DFT results

With PET-MAD-S 1.6 (machine-learned potential), we obtain for trigonal Mg3Sb2 (pressure: 3 GPa) a volume of 24.6 Å³ per atom. In experiments on Mg3Sb2 (P-3m1) at ambient pressure, the volume is 26.18 Å³/atom (diffraction).
With r²SCAN, we obtain for NiZn3 [P4/mmm] a volume of 12.8 Å³ per atom.
With MACE-MPA-0 (machine-learned potential), we obtain for TaNbC2 [P-3m1] a volume of 11.8 Å³ per atom.
With r²SCAN, we obtain for Al2PAs [P-4m2] (-1% biaxial strain in the (001) plane) a volume of 21.4 Å³ per atom.
With PBEsol, we obtain for Sn3Sb2 [P-3m1] a volume of 29.8 Å³ per atom.
Calculations on ordered Zn0.75Cd0.25Se [P-43m] with LDA yield a volume of 22.9 Å³ per atom.
Calculations on Cr3Ga [Pm-3n] with LDA yield a volume of 11.3 Å³ per atom. When it is measured, the volume is 12.58 Å³/atom (diffraction).
With SevenNet-0 (machine-learned potential), we obtain for NaCl-type SnAs a volume of 24.7 Å³ per atom.